compound & space group & method & remark & ΔH_f [eV atom⁻¹] & measured \\
\hline
SrLaAg2Sn2 & P-3m1 & PBEsol & - & -0.60 & - \\
IrGe & P2_13 & PBEsol & - & -0.19 & IrGe (Pnma): formation enthalpy = -66.2 kJ/mol (by direct synthesis calorimetry) \\
TaWRu3 & Cmcm & rev-vdW-DF2 & doubtful: it includes the strain energy of another functional's geometry & -0.03 & - \\
ordered KMg0.5Cd0.5Bi & P-4m2 & vdW-DF-C09 & - & -0.46 & - \\
t-lanthanum vanadate & - & LDA & doubtful: it includes the strain energy of another functional's geometry & -3.32 & - \\
MgLaNi2As2 & P-3m1 & PBEsol & - & -0.81 & - \\
CaCu2SiS4 & I-42m & MACE-MPA-0 (machine-learned potential) & - & -0.86 & - \\
TaNbV2C3 & R3m & PET-MAD-S 1.6 (machine-learned potential) & - & -0.59 & - \\
RbRhSe2 & R-3m & revTPSS & - & -0.69 & - \\
BaCuGe & P6_3/mmc & PBEsol & - & -0.37 & - \\
Ca2HgNSb & P4/mmm & HSE06 & - & -0.61 & - \\
NiAs-type vanadium monosulfide & P6_3/mmc & TPSS & - & -0.90 & formation enthalpy = -188 kJ/mol (B8, 298 K) \\
Ba2CuO2F & R-3m & r²SCAN & - & -2.61 & - \\
ordered SrMo0.5W0.5O3 & P-1 & HSE06 & - & -2.35 & - \\
Hf2ZrS2Te3Se & Cm & rMS-RPBEl & doubtful: it includes the strain energy of another functional's geometry & -1.14 & - \\
TiB3 & C2/m & r²SCAN+rVV10 & - & -0.57 & - \\
Cs4OBrI & I4mm & HSE06 & - & -1.47 & - \\
Sc2SiGeSe6 & R3 & MS2 & doubtful: it includes the strain energy of another functional's geometry & -1.09 & - \\
PtAu & Pmmn & HSE06 & doubtful: it includes the strain energy of another functional's geometry & 0.05 & - \\
Sc2Ir & I4/mmm & AM05 & - & -0.62 & - \\
ordered Sn0.25Ge0.5Si0.25Se2 & P-4 & r²SCAN & - & -0.38 & - \\
HfTa2 & P-62m & PET-OMat-S (machine-learned potential) & - & 0.24 & - \\
LiSe3S5 & P1 & r²SCAN+D3(BJ) & - & -0.17 & - \\
ordered In0.25Ga0.5Al0.25P & C2/m & HSE06 & - & -0.04 & - \\